DFT results

tantalum ditelluride, sheet by PBEsol (remark: doubtful) -> work function 4.50 eV
indium monotelluride (space group #225) by PET-MAD-S 1.6 (machine-learned potential) -> bulk modulus 40 GPa; vs lab value: bulk modulus 69.7 GPa (6-coordinate)
Al₁₂P₆As₃BiSb₂ (space group #1) by PBEsol -> formation energy -0.35 eV atom⁻¹
In₂AsSb (space group #115) by PBEsol -> theoretical density 5.643 g/cc, mean NN distance 2.702 Å, a 4.461 Å, c-axis length 6.305 Å, mean bond length between the In site and its 4 nearest neighbours 2.732 Å
Sc₂InN₃ (space group #71), (001)-plane biaxial strain: -1.2% by PBEsol -> lowest Γ-point phonon frequency excluding acoustic modes (imaginary reported as negative) 136.0 cm⁻¹, average electronic part of the relative permittivity 9.482, long-wavelength index of refraction (isotropic average) 3.079
ScIn₂AlN₄ (space group #5) by PET-OMat-S (machine-learned potential) -> formation energy -0.54 eV atom⁻¹
cadmium oxide (space group #225) by PBEsol -> volume 13.0 Å³/atom; vs lab value: volume 12.95 Å³/atom (diffraction)
PbHfCSn (space group Pmm2) by LDA -> formation energy 0.39 eV atom⁻¹
Mo6IrPt (space group Pm-3) by PET-OMat-S (machine-learned potential) -> volume 15.6 Å³/atom
γ-germanium nitride by HSE06@PBE -> calculated E_g 3.34 eV
HfTiN₂ (space group #12), C2/m-type ordering by SevenNet-0 (machine-learned potential) -> volume 10.7 Å³/atom
TiGa₃N₄ (space group #221) by PBE -> lowest Γ-point phonon frequency excluding acoustic modes (imaginary reported as negative) 141.2 cm⁻¹
GeBi2Se2Te2 (space group R3m) by r2SCAN (remark: doubtful: it includes the strain energy of another functional's geometry) -> formation energy -0.25 eV atom⁻¹
ZnCdIn4O8 (space group F-43m) by r2SCAN -> a 9.091 Å, theoretical density 6.762 g/cc, mean NN distance 2.131 Å
PtPbCSn (space group P3m1) by PBE -> formation energy 0.58 eV atom⁻¹
rock salt cadmium telluride (space group #225) by PBE -> mean density of states in a window of roughly ±0.2 eV centred on E_F 0.441 states/eV per atom, mean Fermi velocity ⟨v_F⟩ 5.389 10⁵ m/s
Sn₂AsI (space group #26) by rev-vdW-DF2 -> a 4.227 Å, length of lattice vector b 4.946 Å, c-axis length 12.13 Å, theoretical density 5.754 g/cc, mean NN distance 2.821 Å, min. As–1NN distance 2.647 Å
HgZn2SeTe2 (space group P3m1), -3.6% biaxial strain in the (0001) plane by Stillinger-Weber (force field) -> strain energy per atom 23.27 meV per atom, mean in-plane stress σ_∥ (positive = tensile) -4.205 GPa
Cs₂CdHgF₆ (space group #225) by PBE -> bulk modulus 51 GPa
Zr₂CrN (space group #194) by MACE-MPA-0 (machine-learned potential) -> volume 16.0 Å³/atom
molybdenum mononitride (space group #194), strained +3% in shear between [11-20] and [1-100] by PBEsol -> mean density of states in a window of roughly ±0.2 eV centred on E_F 0.386 states/eV per atom, strain energy per atom 6.088 meV per atom, shear stress τ 6.350 GPa
scandium nitride (space group #225), in the unit cell of InN by PBEsol -> bulk modulus 126 GPa; vs lab value: ScN (Fm-3m): bulk modulus 221 GPa (powder, synchrotron XRD in a diamond anvil cell to 53.9 GPa)
CsCu₂Cl₃ (space group #63), in the unit cell of CsCu₂Br₃ by PBE (remark: doubtful) -> direction-averaged hole mass m_h (harmonic mean) 5.135 m₀
BeZn₃S₄ (space group #160) by PBE0 -> calculated E_g 4.60 eV
Ru8CuAl7 (space group I4/mmm) by r2SCAN -> volume 13.2 Å³/atom
SnGe₃Te₄ (space group #6) by rev-vdW-DF2 -> theoretical density 6.050 g/cc, mean NN distance 2.814 Å, a 4.580 Å, length of lattice vector b 4.264 Å, c-axis length 11.90 Å, lattice angle β of the conventional cell 91.05 degrees
MgZnO2 (space group R3m), -1.2% biaxial strain in the (0001) plane by RPBE -> calculated direct gap E_g,dir 1.676 eV; vs lab value: MgZnO2 (alloy, P63mc): band gap 4.5 eV (film)
L10 PtPd (space group #123), (001)-plane biaxial strain: +0.75% by PBE -> mean density of states in a window of roughly ±0.2 eV centred on E_F 1.887 states/eV per atom, mean Fermi velocity ⟨v_F⟩ 3.217 10⁵ m/s, strain energy per atom 0.988 meV per atom, mean in-plane stress σ_∥ (positive = tensile) 1.413 GPa
MnCo₂TiO₆ (space group #146) by PBE -> mean density of states in a window of roughly ±0.2 eV centred on E_F 0.589 states/eV per atom, spin polarization near the Fermi level -100 %, maximum spin magnetic moment on a single atom 2.390 μB
SnHfO₄ (space group #216) by PBEsol -> calculated direct gap E_g,dir 3.827 eV
ZrSiN2O (space group Cc) by PBEsol (remark: doubtful) -> direction-averaged hole mass m_h (harmonic mean) 1.907 m₀
Al₅P₃AsSb (space group #8), in the unit cell of Ga₅P₃AsSb by r2SCAN -> mean NN distance 2.403 Å, mean bond length between the Al site and its 4 nearest neighbours 2.443 Å